{"formula": "Al3PAs2", "sg": "P3m1, No. 156", "xc": "SevenNet-l3i5 (machine-learned potential)", "average volume per atom [Å^3/atom]": 22.5}
{"formula": "WBiBr", "sg": "P-6m2, No. 187", "xc": "r2SCAN", "average DOS within approximately ±0.2 eV of the Fermi level [states/eV per atom]": 0.715}
{"formula": "InGa5As6", "sg": "P3m1, No. 156", "case": "-3% [0001] uniaxial strain", "xc": "MACE-MPA-0+D3(BJ) (machine-learned potential)", "remark": "without LO-TO splitting", "highest-frequency Γ mode without LO–TO splitting [cm⁻¹]": 268}
{"formula": "PtNiGe2", "sg": "Pmn21, No. 31", "case": "-3% [010] uniaxial strain", "xc": "PBEsol", "average volume per atom [Å^3/atom]": 14.7}
{"formula": "WC-type hafnium monosulfide", "xc": "SevenNet-0 (machine-learned potential)", "remark": "without LO-TO splitting", "highest-frequency Γ mode without LO–TO splitting [cm⁻¹]": 211}
{"formula": "Ge2MoCrTe6", "case": "2D sheet, biaxially strained in plane by -2%", "xc": "PBE", "average DOS within approximately ±0.2 eV of the Fermi level [states/eV per atom]": 0.239, "spin polarization near the Fermi level [%]": 1.85, "max. atomic spin moment ms [μ_B]": 3.096, "energy relative to the unstrained structure [meV atom⁻¹]": 7.287, "mean normal membrane stress (tension positive) [N/m]": -1.252}
{"formula": "Ca3ZnO4", "sg": "R-3m, No. 166", "xc": "PBEsol", "remark": "doubtful: it includes the strain energy of another functional's geometry", "E_f [eV atom⁻¹]": -2.60}
{"formula": "TaNiGa2", "sg": "I4/mmm, No. 139", "xc": "PW91", "average DOS within approximately ±0.2 eV of the Fermi level [states/eV per atom]": 1.140, "avg. Fermi velocity vF [10⁵ m/s]": 2.286}
{"formula": "Ti2Nb2VN5", "sg": "R3m", "case": "+1.5% biaxial strain in the (0001) plane", "xc": "r2SCAN", "average DOS within approximately ±0.2 eV of the Fermi level [states/eV per atom]": 0.502, "energy relative to the unstrained structure [meV atom⁻¹]": 6.576, "average in-plane stress (σxx + σyy)/2 (tensile > 0) [GPa]": 7.055}
{"formula": "hexagonal lanthanum oxide", "sg": "P-3m1, No. 164", "case": "-1% [0001] uniaxial strain", "xc": "PBE+D3(BJ)", "average volume per atom [Å^3/atom]": 16.3, "measured": "unstrained La2O3 (Ia-3): volume = 18.62 Å³/atom (diffraction)"}
{"formula": "ilmenite-type zinc metastannate", "sg": "R-3, No. 148", "case": "+1% (0001) biaxial strain", "xc": "HSE06", "computed direct band gap [eV]": 3.203, "measured": "unstrained ZnSnO3 (R-3): band gap = 3.7 eV (powder, optical absorption)"}
{"formula": "Ti8Ge7C", "sg": "F-43m, No. 216", "xc": "PET-OMat-S (machine-learned potential)", "remark": "without LO-TO splitting", "highest-frequency Γ mode without LO–TO splitting [cm⁻¹]": 578}
{"formula": "H4SnN2F2", "sg": "C2/m", "case": "+2.25% shear strain between [001] and [010]", "xc": "LDA", "effective mass of electrons [m0]": 0.39}
{"formula": "Ag4MgGe", "sg": "P-6m2, No. 187", "xc": "SevenNet-l3i5 (machine-learned potential)", "average volume per atom [Å^3/atom]": 18.4}
{"formula": "YAuOS", "sg": "P3m1, No. 156", "xc": "SevenNet-l3i5 (machine-learned potential)", "average volume per atom [Å^3/atom]": 23.5}
{"formula": "wurtzite boron phosphide", "xc": "PET-MAD-S 1.6 (machine-learned potential)", "average volume per atom [Å^3/atom]": 11.7, "measured": "BP (F-43m): volume = 11.77 Å³/atom (diffraction)"}
{"formula": "Zn2SnHfO6", "sg": "R3, No. 146", "case": "same cell size and shape as Zn2SnGeO6", "xc": "PBE", "average nearest-neighbor distance [Å]": 1.974, "mean bond length between the Hf site and its 6 nearest neighbours [Å]": 2.065}
{"formula": "Hf3SnO8", "sg": "Amm2, No. 38", "xc": "LDA", "harmonic mean of the directional hole effective masses [m0]": 1.415}
{"formula": "barium cadmium niobate (Ba3CdNb2O9)", "sg": "P-3m1, No. 164", "xc": "PBE", "density ρ [g/cm3]": 6.349, "average nearest-neighbor distance [Å]": 2.187, "unit-cell edge length a [Å]": 5.932, "c [Å]": 7.330, "mean bond length between the Nb site and its 6 nearest neighbours [Å]": 2.018}
{"formula": "L10 CoPt", "xc": "PBE", "magnetic moment per atom [μB/atom]": 1.14, "measured": "net moment = 1.2 μB/atom"}
{"formula": "CoCu", "sg": "P2/m, No. 10", "xc": "PBE", "magnetic moment per atom [μB/atom]": 0.79}
{"formula": "wurtzite ZnO", "sg": "P63mc", "xc": "PW91", "computed direct band gap [eV]": 0.837, "measured": "band gap = 3.37 eV (powder, 10 K, photoluminescence)"}
{"formula": "InGa2N3", "sg": "R3, No. 146", "xc": "PBE0@PBE", "computed direct band gap [eV]": 2.381}
{"formula": "PdTaNbSe6", "sg": "Cm, No. 8", "case": "-1.5% (001) biaxial strain", "xc": "r2SCAN+rVV10", "unit-cell edge length a [Å]": 12.43, "unit-cell parameter b [Å]": 3.331, "c [Å]": 10.49, "density ρ [g/cm3]": 7.264, "average nearest-neighbor distance [Å]": 2.524, "min. Ta–1NN distance [Å]": 2.591}